First-principles data

[GW (G0W0@PBE)] ScGaN2 (space group R-3m), -0.5% biaxial strain in the (10-10) plane: calculated lowest direct band-gap energy E_dir = 3.748 eV
[DFT (PBE)] GaAlN2 (space group P3m1), +3% biaxial strain in the (0001) plane: (0001) out-of-plane strain = -1.491 %
[PET-OMAD-S+D3(BJ) (machine-learned potential)] ScSbSe2Te (space group R3m): formation energy per atom = -0.80 eV/atom
[SevenNet-l3i5 (machine-learned potential)] TiMoCo6 (space group P-6m2): elastic constant C44 = 55.74 GPa, Poisson's ratio (Voigt–Reuss–Hill average) = 0.372, polycrystalline longitudinal sound velocity = 5.694 km s⁻¹, S-wave velocity of the polycrystalline material = 2.570 km s⁻¹, Debye temperature from elastic constants = 382.0 K
[DFT (PBE)] ZrTi3O8 (space group Cm), biaxial ε_∥ = +0.8%, (100) plane: maximum first-shell O–neighbour separation r_max = 2.225 Å, (100) out-of-plane strain = -0.795 %
[revPBE] L10 PtMn: magnetization M = 0.00 Bohr magnetons per atom
[WC] CaCdSn (space group P-62m): average DOS within approximately ±0.2 eV of the Fermi level = 0.140 states/eV per atom
[DFT (PBEsol)] TaTi3Zn2Si2 (space group Cmcm): calculated E_gap = 0.00 eV
[DFT (PBEsol)] LiMg2Ag (space group Fm-3m), -0.75% uniaxial strain along [111]: volume per atom = 17.8 A^3/atom
[DFT (PBEsol)] BaAg5 (space group P6/mmm), in the BaSn5 lattice: nearest-neighbor distance averaged over all atoms = 2.942 Å, average distance from the Ag site to its first coordination shell = 3.169 Å
[WC] cubic niobium carbide: average DOS within approximately ±0.2 eV of the Fermi level = 0.362 states/eV per atom, ⟨v_F⟩ = 8.119 10⁵ m/s, isotropic shear modulus μ (Hill approximation) = 214.4 GPa, VRH-averaged elastic modulus E = 525.1 GPa, elastic constant C11 = 706.7 GPa, elastic constant C12 = 123.4 GPa; vs measured: shear modulus = 198 GPa (room-temperature experiment of Brown et al. 1966), Young's modulus = 580 GPa, C11 = 620 GPa (rock salt, single crystal), C12 = 200 GPa (rock salt, single crystal)
[HSE06@PBE] LaYGa2O6 (space group P4/mmm), at 9 GPa: calculated lowest direct band-gap energy E_dir = 5.377 eV
[DFT (PBEsol)] NbAl2 (space group P6/mmm): ρ = 5.071 g/cm^3, nearest-neighbor distance averaged over all atoms = 2.647 Å, a-axis length = 4.453 Å, unit-cell parameter c = 2.801 Å, mean distance between the aluminum site and the 3 closest atoms = 2.571 Å
[rev-vdW-DF2] InBN2 (space group P-6m2) (remark: without LO-TO splitting): highest phonon wavenumber at q = 0 (without LO–TO splitting) = 875 1/cm
[DFT (PBEsol)] FeIr3 (space group Pm-3m) (remark: doubtful): ⟨v_F⟩ = 5.129 10⁵ m/s, largest local magnetic moment (spin contribution) = 0.746 Bohr magnetons
[DFT-LDA] AuRuC2O6 (space group R-3): volume per atom = 10.3 A^3/atom
[PBEsol+D3(BJ)-ATM] In2GaAlSe6 (space group P-6m2) (remark: without LO-TO splitting): highest phonon wavenumber at q = 0 (without LO–TO splitting) = 368 1/cm
[PBEsol+U] cubic BaTiO3 (space group Pm-3m): calculated E_gap = 2.04 eV; vs measured: band gap = 3.41 eV (thermal gap from high-temperature equilibrium conductivity (above 600 C), conductivity minimum vs PO2)
[r2SCAN meta-GGA] Cu6SnSi (space group Pmm2) (remark: doubtful: it includes the strain energy of another functional's geometry): formation energy per atom = 0.00 eV/atom
[optB88-vdW] W2Ti2SeSTe6 (space group Pm): volume per atom = 26.4 A^3/atom
[DFT (PBEsol)] W2MoO9 (space group Cmmm), biaxial ε_∥ = +2.4%, (001) plane (remark: doubtful: the gap is so narrow that the bands may be inverted): CBM effective mass = 0.23 m_0
[SevenNet-0 (machine-learned potential)] EuCaBi (space group I4/mmm) (remark: without LO-TO splitting): highest phonon wavenumber at q = 0 (without LO–TO splitting) = 139 1/cm
[SevenNet-0 (machine-learned potential)] Sc2O2Se (space group I-4m2): volume per atom = 16.6 A^3/atom
[DFT (PBEsol)] Ge5SiP6, sheet, +2.4% biaxial strain in its plane: conduction band minimum below the vacuum level = 4.26 eV
[DFT (PBE)] LuYCo4 (space group F-43m), -2% uniaxial deformation along [110]: volume per atom = 14.9 A^3/atom
[DFT (PBEsol)] thallium gallium telluride (space group R-3m): average DOS within approximately ±0.2 eV of the Fermi level = 0.352 states/eV per atom, Drude plasma energy ħω_p averaged over directions = 4.129 eV, Drude plasma frequency for light polarized in the basal plane = 3.988 eV, Drude plasma energy ħω_p along the c axis = 4.398 eV, direction-averaged ρλ = 22.03 10⁻¹⁶ Ω m², ρλ perpendicular to the c-axis = 23.54 10⁻¹⁶ Ω m²
[DFT (PBEsol)] lanthanum disilicide (space group I4/mmm) (remark: without LO-TO splitting): highest phonon wavenumber at q = 0 (without LO–TO splitting) = 478 1/cm
[DFT-LDA] wurtzite gallium arsenide (space group P63mc): elastic constant C33 = 165.4 GPa, elastic constant C44 = 36.50 GPa
[PBE+D3(BJ)] VPtTe4 (space group P2/m), uniaxially strained by +1.5% along [001], zero transverse strain: average DOS within approximately ±0.2 eV of the Fermi level = 0.577 states/eV per atom, spin polarization near E_F = 45.05 %, largest local magnetic moment (spin contribution) = 1.623 Bohr magnetons, energy relative to the unstrained structure = 1.582 meV/atom, tension-positive uniaxial stress = 1.384 GPa
[PET-MAD-S 1.6 (machine-learned potential)] TaNbCN (space group P3m1): elastic constant C44 = 66.12 GPa, Poisson's ratio (Voigt–Reuss–Hill average) = 0.367, polycrystalline longitudinal sound velocity = 5.810 km s⁻¹, S-wave velocity of the polycrystalline material = 2.664 km s⁻¹, Debye temperature from elastic constants = 374.3 K
[r2SCAN meta-GGA] Rb2CuSbCl6 (space group Fm-3m): calculated lowest direct band-gap energy E_dir = 1.904 eV
[DFT (PBEsol)] Na2BiSbO6 (space group R3): volume per atom = 12.4 A^3/atom